DFT results

- Pb$_2$ZrTiO$_6$ (Amm2, #38), +2% uniaxial strain parallel to [100]: DFT-PBEsol a-axis length 4.096 Å, lattice constant b 7.981 Å, c-axis lattice parameter 8.282 Å, density 7.967 g cm⁻³, ⟨d$_{NN}$⟩ 2.038 Å, smallest first-neighbour distance of lead 2.426 Å
- CaZn$_2$ (Imma, #74): DFT-PBEsol a-axis length 4.512 Å, lattice constant b 7.241 Å, c-axis lattice parameter 7.401 Å, density 4.692 g cm⁻³, ⟨d$_{NN}$⟩ 2.754 Å; vs expt.: a = 4.591, b = 7.337, c = 7.667 Å (on the paper's own axes)
- orthorhombic perovskite NaMgF$_3$, +3% uniaxial strain parallel to [100]: DFT-PBEsol a-axis length 5.659 Å, lattice constant b 7.612 Å, c-axis lattice parameter 5.294 Å, density 3.037 g cm⁻³, ⟨d$_{NN}$⟩ 2.046 Å, smallest first-neighbour distance of sodium 2.283 Å; vs expt.: NaMgF3 (Pnma): a = 5.487, b = 7.666, c = 5.361 Å (diffraction, on the paper's own axes); unstrained NaMgF3 (orthorhombic perovskite (neighborite), Pnma): density 3.06 g/cm³
- tetragonal BaTiO$_3$, under biaxial strain of -1% in the (110) plane: DFT-PBEsol a-axis length 3.960 Å, c-axis lattice parameter 4.008 Å, density 6.162 g cm⁻³, ⟨d$_{NN}$⟩ 2.096 Å, smallest first-neighbour distance of barium 2.779 Å, distance from barium to the furthest atom in its first coordination sphere 2.856 Å; vs expt.: unstrained BaTiO3 (P4mm): a = 3.99 Å, density 5800 kg/m³ (literature input to plate model)
- LaRu$_3$As$_2$ (P6/mmm, #191), under biaxial strain of -0.8% in the (0001) plane: DFT-PBEsol a-axis length 5.609 Å, c-axis lattice parameter 3.730 Å, density 9.672 g cm⁻³, ⟨d$_{NN}$⟩ 2.598 Å, smallest first-neighbour distance of lanthanum 3.239 Å, distance from lanthanum to the furthest atom in its first coordination sphere 3.730 Å
- InAl$_4$ (I4/mmm, #139): DFT-PBE a-axis length 2.969 Å, c-axis lattice parameter 21.22 Å, density 3.957 g cm⁻³, ⟨d$_{NN}$⟩ 2.876 Å
- Ga2TeSe (P3m1): r²SCAN+D3(BJ) a-axis length 3.920 Å, c-axis lattice parameter 32.92 Å, density 5.246 g cm⁻³, ⟨d$_{NN}$⟩ 2.495 Å, smallest first-neighbour distance of selenium 2.506 Å, distance from selenium to the furthest atom in its first coordination sphere 2.510 Å
- Mn$_2$PCl (R3m, #160): DFT-PBE a-axis length 3.703 Å, c-axis lattice parameter 18.09 Å, density 4.089 g cm⁻³, ⟨d$_{NN}$⟩ 2.515 Å
- Gd$_{10}$RuAl$_3$ (P6$_3$/mmc, #194): PBE+U a-axis length 9.688 Å, c-axis lattice parameter 9.727 Å; vs expt.: a = 9.59, c = 9.65 Å (X-ray diffraction)
- Ti4Fe6CoGe6 (Im-3m): DFT-PBE a-axis length 7.688 Å
- BiI3 (P-31m): PBE+D3(BJ) a-axis length 7.510 Å, c-axis lattice parameter 6.926 Å, density 5.789 g cm⁻³, ⟨d$_{NN}$⟩ 3.095 Å; vs expt.: a = 7.5, c = 6.9 Å (bimolecular hexagonal cell, electron diffraction); BiI3 (hexagonal, R-3): density 5.778 g/cm³ (288 K)
- Li$_2$ZrMn$_3$O$_8$ (Cc, #9): PBE+U a-axis length 5.849 Å, lattice constant b 10.61 Å, c-axis lattice parameter 9.828 Å, conventional-cell β 90.10 degrees